r2SCAN+rVV10 gives Li(NH3)Cl [Cmc2_1] a mean atomic volume of 11.4 Å³ per atom.

r2SCAN gives Sr3Pt8Bi [R3m] a mean atomic volume of 19.8 Å³ per atom.

r2SCAN gives Au14InSb [Amm2] a mean atomic volume of 18.4 Å³ per atom.

r2SCAN+rVV10 gives Rb3Ac2PaS6 [C2/m] a mean atomic volume of 30.8 Å³ per atom.

r2SCAN+rVV10 gives MnONH [R3m] a mean atomic volume of 8.7 Å³ per atom.

r2SCAN+U predicts that Sr2CrVO6 [Fm-3m] has a mean atomic volume of 11.3 Å³ per atom.

r2SCAN gives TaPdAl [I4mm] a mean atomic volume of 15.4 Å³ per atom.

r2SCAN gives MnWN2 [Pbcm] a mean atomic volume of 10.2 Å³ per atom.

r2SCAN+U+rVV10 predicts that CsLaMnCl6 [P312] has a mean atomic volume of 35.1 Å³ per atom.

r2SCAN gives Ca3AuGa3 [C2/m] a mean atomic volume of 24.1 Å³ per atom.

r2SCAN gives Nb12NiIn3 [Pmmm] a mean atomic volume of 18.1 Å³ per atom.

r2SCAN gives Rb2Ta3MoO12 [R-3m] a mean atomic volume of 15.7 Å³ per atom.

r2SCAN gives SrP2O6 [P2_1/c] a mean atomic volume of 13.9 Å³ per atom. When SrP2O6 (P21/c) is measured, the volume is 13.76 Å³/atom (diffraction).

r2SCAN gives Y4CNS2 [P-3m1] a mean atomic volume of 18.5 Å³ per atom.

r2SCAN gives MgIr2Ga2 [P4/mbm] a mean atomic volume of 15.3 Å³ per atom.

r2SCAN gives YMnCuSi2 [I-4m2] a mean atomic volume of 16.3 Å³ per atom.